Computed values

At the hybrid DFT (HSE06) level, ZnCuAl (Ama2) shows a ΔEf of -0.10 eV per atom.
At the hybrid DFT (HSE06) level, Ge3 S3 Se2 Te1 (P3m1) (remark: doubtful: it includes the strain energy of another functional's geometry) shows a ΔEf of -0.10 eV per atom.
According to AM05, lithium arsenate (I-42m) has a ΔEf of -1.93 eV per atom. Experimentally, Li3AsO4 (Pmn21) has a formation enthalpy of -1702 kJ/mol (298 K, Barin's thermochemical tables).
At the PET-MAD-S 1.6 (machine-learned potential) level, stannite Cu2HgGeS4 (I-42m) shows a ΔEf of -0.40 eV per atom.
At the hybrid DFT (HSE06) level, marcasite-type ruthenium diantimonide shows a ΔEf of -0.44 eV per atom. As measured, it has a formation enthalpy of -50.39 kJ/mol (powder, high-temperature direct synthesis calorimetry).
At the hybrid DFT (HSE06) level, Al2 Ga1 N3 Zr6 (C2/m) shows a ΔEf of -1.16 eV per atom.
According to AM05, Cu1 Pd1 Zn2 (Fm-3m) has a ΔEf of -0.32 eV per atom.
According to RPA@r2SCAN, CsAlO2 (I41/amd) has a ΔEf of -2.86 eV per atom.
According to SevenNet-0+D3(BJ) (machine-learned potential), Lu1 O8 P1 Sb1 Y1 (I-4m2) has a ΔEf of -2.74 eV per atom.
At the hybrid DFT (HSE06) level, Ag3 As4 Li1 Sr4 (I-42m) shows a ΔEf of -0.91 eV per atom.
At the DFT (PBEsol) level, Ba1 F1 Sc1 Se2 (P4/mmm) shows a ΔEf of -2.48 eV per atom.
At the DFT (PBEsol) level, Ba1 Ge2 La1 Ru2 (P4mm) shows a ΔEf of -0.56 eV per atom.